DFT results

Compound	Space group	Theory	Remark	Average volume per atom [A^3/atom]	observed
YAl2Si2	P-3m1	GGA-PBEsol	-	20	volume = 20.06 Å³/atom (diffraction)
Au3Ti	I4/mmm, No. 139	EAM (force field)	doubtful: it relaxed to a cell whose proportions differ from the given one's by over 8%	18	-
wurtz-stannite CdLi2GeO4	-	GGA-PBEsol	-	12	volume = 11.65 Å³/atom (diffraction)
cubic SnBaO3	-	LDA	-	14	volume = 13.87 Å³/atom (diffraction)
PtNi7GeSi3	Pm, No. 6	GGA-PBE	-	12	-
ordered Sn0.25Si0.75O2	C2/m, No. 12	SevenNet-l3i5 (machine-learned potential)	-	9	-
CdMg2C3N6	C2/m, No. 12	LDA	-	11	-
In5AlP2As3Sb	Cm, No. 8	GGA-PBEsol	-	27	-
Al3InSb2As2	Cmm2	PBE+D3	-	28	-
Ti4Ge2Ni5Si	C2, No. 5	r²SCAN	-	13	-
ZnO	F-43m, No. 216	PBE+D3	-	12	ZnO (P63mc): volume = 11.80 Å³/atom (diffraction)
tetragonal NbAgO3	-	LDA	-	12	NbAgO3 (Pbcm): volume = 12.15 Å³/atom (292 K, diffraction)